First-principles data

According to r2SCAN+rVV10, α-V2O5 (Pmmn) has a mass per unit volume of 3.50 g/cc, a signed distance to the hull of all other phases (positive above) of 13 meV atom⁻¹ and a cohesive energy Ec of 5.94 eV atom⁻¹. Measurements on it find a density of 3.35 g/cm³ (orthorhombic, theoretical density) and a cohesive energy of 3802 kJ/mol (orthorhombic, atomization energy at 0 K).
At the DFT-r2SCAN level, Ga2AgZr7 (P4/mmm) shows a V/N of 20 Å3/atom.
At the DFT-r2SCAN level, Ni17Lu2 (P63/mmc) shows a maximum atomic magnetic moment μ_max of 0.64 Bohr magnetons, a μ_0M_s of 0.46 T, an absolute spin polarisation at the Fermi level of 68 % and an energy of the lowest non-ferromagnetic order relative to the ferromagnetic state of 18 meV per magnetic atom. As measured, it has a saturation moment per atom of 0.263 μB (possible nickel contamination, not corrected).
At the DFT-r2SCAN level, Os4Ta3Li(213) (I41/amd) shows a surface energy per unit area of 3.3 J/m^2.
At the r2SCAN+rVV10 level, Zr3Y5N8 (R-3m) shows a G of 153 GPa and a Young modulus of 368 GPa.
At the DFT-r2SCAN level, Bi3Au5ReSb9(10-11) (P-3) shows a surface energy per unit area of 0.5 J/m^2.
At the DFT-r2SCAN level, NaBeB3O6 (C2221) shows a ΔHf of -2.6 eV atom⁻¹.
According to DFT-r2SCAN, InCu5Si2Se8(1-11) (P1) has a surface energy per unit area of 0.3 J/m^2.
According to DFT-r2SCAN, ZrHfO4 (C2/m) has a mass per unit volume of 6.51 g/cc, a signed distance to the hull of all other phases (positive above) of 41 meV atom⁻¹ and a cohesive energy Ec of 7.63 eV atom⁻¹.
At the DFT-r2SCAN level, Mo4InK5O16 (C2/c) shows a mass per unit volume of 3.72 g/cc, a signed distance to the hull of all other phases (positive above) of -12 meV atom⁻¹ and a cohesive energy Ec of 5.10 eV atom⁻¹.
According to derived from HSE06, and from the study of doping limits (r2SCAN, against HSE06's band edges), MgSnN2 (Pna21) has an energy difference between the n-type and p-type doping limits of 1.70 eV.
At the r2SCAN+U level, ScMnSm2O6 (P21/c) shows a ΔHf of -3.4 eV atom⁻¹.
According to DFT-r2SCAN, Re16C5N3 (P-6m2) has a net magnetic moment μ of 0.0 μB per atom.
At the HSEsol level, Y3BiO6 (R-3) shows a theoretical Eg of 3.7 eV.
At the DFT-HSE06 level, CaCe2UO8 (I4/mmm) shows a theoretical Eg of 3.2 eV.
According to derived from a search for surface states (r2SCAN+rVV10), InMgPSe (Pmn21) has a surface-to-bulk band gap ratio (semilocal DFT) of 98 %.
At the DFT-r2SCAN level, Ba2LaIn4B4N4 (P-6m2) shows a ΔHf of -1.0 eV atom⁻¹.
At the r2SCAN+rVV10 level, ThLi2I6 (P-31m) shows a ΔHf of -1.4 eV atom⁻¹.
According to DFT-r2SCAN, the (1-21) surface of La5Th3Ge6 (P1) has a surface energy per unit area of 1.1 J/m^2.
At the DFT-r2SCAN level, V25NbTaN27 (P-6m2) shows a V/N of 9 Å3/atom.
At the r2SCAN+rVV10 level, Ba2SiS4 (P21/m) shows a net magnetic moment μ of 0.0 μB per atom.
At the DFT-r2SCAN level, ErPt (Pnma) (no spin) shows a ΔHf of -1.4 eV atom⁻¹. As measured, ErPt (Pnma) has a formation enthalpy of -237 kJ/mol, or -1.23 eV/atom (powder, direct synthesis calorimetry).
At the DFT-PBEsol level, Fe2LaSi2C (I4/mmm) shows a V/N of 15 Å3/atom.
According to DFT-HSE06, chalcopyrite MgSiAs2 (I-42d) has a theoretical Eg^dir of 1.82 eV, a theoretical energy gap including spin-orbit interaction of 1.77 eV, a mass per unit volume of 3.59 g/cc and a signed distance to the hull of all other phases (positive above) of -13 meV atom⁻¹. Experiment gives it an optical gap of 1.83 eV (at an unstated temperature) and a band gap of 1.83 eV.
At the band alignment in G0W0 (on r2SCAN's bands) level, the (10-10) surface of RaTe (P63/mmc) (remark: about 1.7 eV less on a face of like energy) shows an E_vac − E_VBM at the G0W0 level of 6.35 eV and an EA (G0W0, most stable surface) of 2.94 eV.
According to DFT-r2SCAN, Hf3Sc4N8 (I4/mmm) has a K0 of 212 GPa.
At the DFT-r2SCAN level, CuNd3O (Cmcm) (remark: 4f moments left out) shows a maximum atomic magnetic moment μ_max of 0.03 Bohr magnetons, a μ_0M_s of 0.03 T and an absolute spin polarisation at the Fermi level of 2 %.
According to DFT-r2SCAN, AlAuHf (F-43m) has a ΔHf of -0.6 eV atom⁻¹.
According to the study of a defect (r2SCAN+rVV10, against HSE06's band edges), H_i in MoW3S8 (P-6m2) has an E_f(defect) at EF = (EV + EC)/2 for the most favorable chemical potentials of 2.13 eV.
According to DFT-r2SCAN, Ir3Ga (P63/mmc) has a mass per unit volume of 18.85 g/cc, a signed distance to the hull of all other phases (positive above) of 162 meV atom⁻¹, a cohesive energy Ec of 6.09 eV atom⁻¹ and a D(EF) of 0.65 per eV per atom.
According to DFT-r2SCAN, the (0001) surface of Ni5Pt3 (R-3m) has a surface energy per unit area of 1.3 J/m^2.
At the DFT-PBEsol level, MnMgCsSbO6 (P-1) shows a V/N of 15 Å3/atom.